Experiment gives CaMoO4 (I41/a) a = 5.226, c = 11.43 Å (scheelite, 298 K, X-ray diffraction) and a density of 4.246 g/cm³ (powellite, single crystal). HSE06 predicts that scheelite-type calcium molybdate in I4_1/a has a lattice constant a of 5.240 Å, a lattice constant c of 11.46 Å, a density of 4.222 g/cm³, a mean distance to the nearest neighbour of 1.879 Å, a shortest distance from O to its first shell of neighbours of 1.762 Å and a longest distance from O to its first shell of neighbours of 1.762 Å.

Measurements on Cs2AgInCl6 (Fm-3m) find a volume of 28.68 Å³/atom (213 K, diffraction). PBEsol predicts that cubic cesium silver indium chloride has a volume of 28.0 Å³ per atom.